Simulation summary

## ScAlN2 [R-3m], at 2.5 GPa
PBE0 results
volume: 9.7 Å³ per atom

## gallium oxide (Ga2O3) [R3m]
MACE-MPA-0 (machine-learned potential) results
volume: 10.6 Å³ per atom
expt.: Ga2O3 (C2/m): volume = 10.44 Å³/atom (273 K, diffraction)